Calculations on GeS2 [I-42d] (-1.2% uniaxial strain along [110]) with GLLB-SC yield a theoretical smallest direct gap of 4.372 eV.

Calculations on GeSi2 [I-4m2] with PBE0 yield a theoretical smallest direct gap of 1.805 eV.

With HSEsol, we obtain for ZnCdAt4 [P2221] (+3.6% shear strain between [010] and [001]) a theoretical smallest direct gap of 2.555 eV.

Calculations on MgTe [Fm-3m] (+1.5% biaxial strain in the (111) plane) with HSE06 yield a theoretical smallest direct gap of 2.714 eV. As measured, unstrained MgTe (F-43m) has a band gap of 3.5 eV (quoted in the Experimental column of Table 1).